Computed values

- MgGa$_{5}$O$_{8}$ (space group P4$_{3}$32): r²SCAN difference in reflectivity between polarization directions at a wavelength of 633 nm 0 points, average interband ε$_{2}$ from 800 to 2500 nm 0.4, mean absorption cross section per unit volume of a small sphere in water at wavelengths from 700 to 1350 nm 37.3 μm² per μm³, mean absorption cross section per unit volume of a small sphere in water at wavelengths from 400 to 700 nm 3.8 μm² per μm³
- GdB$_{2}$ (space group P6/mmm): r²SCAN maximum on-site magnetic moment 7.09 Bohr magnetons, saturation magnetisation μ_0M_s 2.31 T, absolute spin polarisation at the Fermi level 37 %, ferromagnetic stabilization energy relative to the lowest competing magnetic order 17 meV per magnetic atom
- Lu2Mo2O7 (space group I41/a): r2SCAN+U shear modulus 94 GPa, elastic modulus 244 GPa
- Li$_{2}$GeSe$_{3}$ (space group Cc): r2SCAN+rVV10 theoretical E$_{g}$ 1.7 eV
- WCl$_{3}$ (space group P6$_{3}$/mcm): r2SCAN+U+rVV10 theoretical smallest valence-to-conduction band separation at the same k-point 3.79 eV
- Tl$_{2}$PbVO$_{4}$ (space group P2$_{1}$/m): r2SCAN+U (remark: the magnetic order is undecided) maximum on-site magnetic moment 0.75 Bohr magnetons, saturation magnetisation μ_0M_s 0.07 T, ferromagnetic stabilization energy relative to the lowest competing magnetic order 0.0 meV per magnetic atom
- GeO$_{2}$ (space group I$\bar{4}$3m): HSE06 volume 21 A^3/atom [experiment: GeO2 (P42/mnm): volume = 9.22 Å³/atom (diffraction)]
- IrTeSe (space group Pnma): r2SCAN+rVV10 volume 22 A^3/atom
- Fe$_{3}$Cu$_{3}$Zn$_{2}$ (space group P4/mmm), double counting: fixed, bands: r2scan, kelvin: 600: r2SCAN+DMFT at 600 K with a fixed double counting, paramagnetic, with an assumed rate for phonons paramagnetic ρ$_{DMFT}$(600 K) 75 micro-ohm cm, S(600 K) from paramagnetic DMFT -7 uV/K
- Na$_{2}$Zn$_{15}$Al$_{2}$ (space group R$\bar{3}$m), wavelength: 633, thickness: 10: PBEsol, for the best-conducting or the mean polarisation lowest plasmon energy ħω_p (highest-conductivity or averaged polarization) 11.70 eV
- NaAl$_{3}$(N$_{3}$)N$_{3}$ (space group Pmn2$_{1}$): r2SCAN+rVV10 magnetic moment 0.0 μB/atom
- HfFeSb (space group F$\bar{4}$3m): r²SCAN shear modulus 75 GPa, elastic modulus 187 GPa
- TcBe$_{3}$(111) surface (space group Pm$\bar{3}$m): r²SCAN vacuum work function 5.1 eV
- half-Heusler ZrPdGe (space group F$\bar{4}$3m), carriers: holes: a thermal average over PBEsol's bands (fitted to HSE06's, with spin-orbit coupling) m*$_{h}$,cond (HSE06 bands) 0.761 m₀
- InBO$_{2}$ (space group P$\bar{6}$m2): HSE06 theoretical smallest valence-to-conduction band separation at the same k-point 1.52 eV, theoretical band gap with SOC 0.90 eV
- Sr$_{4}$Ga$_{11}$Ge$_{12}$ (space group Pm$\bar{3}$n): r²SCAN density 5.35 g/cm3, decomposition energy ΔE$_{d}$ (compound minus competing phases) 32 meV/atom, E$_{coh}$ per atom 3.45 eV per atom, DOS at the Fermi level 0.23 per eV per atom